DFT results

Crystal & Space group & Functional & Reuss bulk modulus at 300 K by r2SCAN [GPa] & experimental value \\
\hline
NiCaO$_3$ & Cmcm, orthorhombic & r2SCAN, Reuss's bound at 300 K & 166.0 & - \\
NiSeS & Imma, orthorhombic & r2SCAN+rVV10, Reuss's bound at 300 K & 57.5 & - \\
Bi$_2$O$_3$ & Fd$\bar{3}$m, cubic & r2SCAN+rVV10, Reuss's bound at 300 K & 36.5 & Bi2O3 (alpha, monoclinic, P21/c): bulk modulus 85.4 GPa (powder, 300 K, high-pressure synchrotron XRD) \\
Zr$_4$ScB$_4$C$_3$ & P$\bar{3}$m1, trigonal & r2SCAN, Reuss's bound at 300 K & 208.2 & - \\
AlAuO$_2$ & R$\bar{3}$m, rhombohedral & r2SCAN, Reuss's bound at 300 K & 183.1 & - \\
β-Ga2O3 & C2/m & r2SCAN, Reuss's bound at 300 K & 176.3 & bulk modulus 182.6 GPa (single crystal, resonant ultrasound spectroscopy) \\
V$_3$Ta$_3$C & Fd$\bar{3}$m, cubic & r2SCAN, Reuss's bound at 300 K & 229.0 & - \\
PtRh$_5$Hf$_2$B & P4/mmm, tetragonal & r2SCAN, Reuss's bound at 300 K & 235.6 & - \\